B2CCo2Tm [I4/mmm] | PBEsol | volume 10.3 Å³/atom
IrRu4 [R-3m] | PET-MAD-S 1.6 (machine-learned potential) | volume 13.7 Å³/atom
Pb8S4Se3Te [Pm] | r2SCAN | volume 28.8 Å³/atom
ordered K1.25Li0.75O [P-43m] | HSE06 | volume 17.6 Å³/atom
Al12CoNi [P-1] | r2SCAN | volume 15.1 Å³/atom
ordered Sn0.75Si0.25O2 [P-4m2] | MACE-MPA-0 (machine-learned potential) | volume 26.1 Å³/atom
AsMgSe3 [R-3] | PET-OMAD-S+D3(BJ) (machine-learned potential) | volume 22.5 Å³/atom
Rb2LiCrI6 [P-3m1] | PBEsol | volume 36.9 Å³/atom
Cu2Ge2Pr [I4/mmm] | r2SCAN | volume 17.7 Å³/atom
rhombohedral double perovskite Ba2BiO6Sb | r2SCAN | volume 15.7 Å³/atom; vs lab value: volume 15.66 Å³/atom (diffraction)
Br6Cs2I3Rb [C2/m] | r2SCAN | volume 39.9 Å³/atom
HfZrAg [I4mm] | MACE-MPA-0 (machine-learned potential) | volume 21.1 Å³/atom
As2CdO2Y2Zn [P-4m2] | r2SCAN | volume 18.1 Å³/atom
VCo [Pm-3m] | PBEsol | volume 11.7 Å³/atom
Ba2CaF6 [Immm] | HSE06 | volume 17.7 Å³/atom
BeHg3Te4 [Amm2] | r2SCAN | volume 32.0 Å³/atom
ScMn4P2 [P42/mnm] | PBEsol | volume 11.9 Å³/atom
epsilon1-Cu3Ge [Pmmn] | PBEsol | volume 12.2 Å³/atom
GaLa4Zn3 [R-3m] | r2SCAN | volume 26.5 Å³/atom
Ag5CuAu2 [Pmm2] | PBEsol | volume 16.1 Å³/atom
Ir2SiZr [Cmcm] | PBEsol | volume 15.3 Å³/atom
Ge2Mg2PSb3 [C2] | PBEsol+D3 | volume 28.4 Å³/atom
GaIrZr4 [I422] | r2SCAN | volume 20.1 Å³/atom
Rb6Li2Ag4Bi3Sb [Cm] | HSE06 | volume 37.0 Å³/atom